DFT results

formula  symmetry  method  result  experiment
HfN/1.8 nm HfO<sub>2</sub>/0.7 nm SiO<sub>2</sub> (O plane: 1 N, 2nd plane: 2 C)  -  Ours   (LDA)  V<sub>th</sub> -0.146 V; log₁₀ J<sub>g</sub> -2.00 A/cm²; Q<sub>ch</sub>/q 13.6 10¹²/cm²; Φ<sub>m</sub>,eff 4.06 eV; work of separation 6.01 J m-2  -
WC on 1.4 nm HfO2 and 0.4 nm SiO2, oxygen plane with 3 N  -  PBEsol interface lineup with HSE06 oxide band edges  Φ<sub>m</sub>,eff 4.33 eV  -
half-Heusler MgCuSb  F-43m, No. 216  r2SCAN  net spin moment 0.00 μB/atom  -
hexagonal ZrTcP  P-62m, No. 189  PBEsol  density 8.06 g/cm^3; electronic density of states at the Fermi level N(E<sub>F</sub>) 0.62 per eV per atom  -
monoclinic Ca<sub>3</sub>CdS<sub>4</sub>  C2/m, No. 12  r²SCAN+rVV10  density 3.38 g/cm^3; energy relative to competing phases 28 meV/atom; atomisation energy per atom 4.57 eV per atom  -
orthorhombic bismuth oxide fluoride  Fddd, No. 70  PBEsol  theoretical energy gap 2.91 eV  BiOF (P4/nmm): band gap 3.64 eV (optical gap)
Na2PbHg3Cl12  C2/m  r2SCAN  density 4.09 g/cm^3; energy relative to competing phases 9 meV/atom; atomisation energy per atom 2.32 eV per atom  -
LiWSbO6  P312  r²SCAN+rVV10  V/N 10.3 Å³ per atom  -